Within r²SCAN, Sc2WB6 in P6/mmm is found to have an elastic constant C33 of 409.5 GPa, an elastic constant C44 of 243.2 GPa, a Poisson's ratio (Hill average) of 0.135, a longitudinal speed of sound in a polycrystal of 9.140 km/s, a transverse speed of sound in a polycrystal of 5.938 km/s and an elastic Debye temperature of 921.5 K.

Within r²SCAN, NaInCl4 in #82 is found to have a lattice constant a of 7.415 Å, a density of 2.311 g/cm³ and a mean distance to the nearest neighbour of 2.439 Å.

HfPb2GeO8 in #35 was studied in GW (G0W0@r²SCAN), where its calculated band gap equals 1.23 eV.

Within rMS-RPBEl, Zr2Pt3Al in #166 is found to have a density of states within about 0.2 eV of the Fermi level of 1.002 states/eV per atom.

MoWSe2Te2 in #187 was studied in rVV10, where its elastic constant C33 equals 53.20 GPa, its elastic constant C44 equals 15.29 GPa and its Poisson's ratio (Hill average) equals 0.229.

Within HSE06+D3, AuI in #164 is found to have a density of 8.691 g/cm³, a mean distance to the nearest neighbour of 2.845 Å, a lattice constant a of 4.361 Å, a lattice constant c of 7.513 Å and a mean distance from the Au site to its 7 nearest neighbours of 2.885 Å. Experiment gives AuI (P42/ncm) a density of 8.25 g/cm³ (293 K, pycnometry).

Cd2Zn2TeS3 in Cm was studied in r²SCAN, where its mean distance from the Cd site to its 4 nearest neighbours equals 2.608 Å.

MnP-type PtGe in #62 ((100) in-plane biaxial strain of +1.5%) was studied in r²SCAN, where its lattice constant a equals 5.690 Å, its lattice constant b equals 3.773 Å, its lattice constant c equals 6.206 Å, its density equals 13.35 g/cm³, its mean distance to the nearest neighbour equals 2.480 Å and its shortest distance from Ge to its first shell of neighbours equals 2.480 Å. Experiment gives PtGe (Pnma) a = 5.75, b = 3.72, c = 6.11 Å (powder, X-ray diffraction, on the paper's own axes).

Within LDA (VWN), Ti6ReMoNi4 in #139 is found to have a density of states within about 0.4 eV of the Fermi level of 1.057 states/eV per atom.

SnGe5Si2 in #35 was studied in HSE, where its calculated band gap equals 0.47 eV.

LaTi2Zn in #99 was studied in PET-OMat-S (machine-learned potential), where its volume equals 21.0 Å³/atom.

Within r²SCAN, Cu2CdGeSSe3 in #8 (at 1 GPa) is found to have a lowest optical phonon at the zone centre (negative if imaginary) of 48.22 cm⁻¹.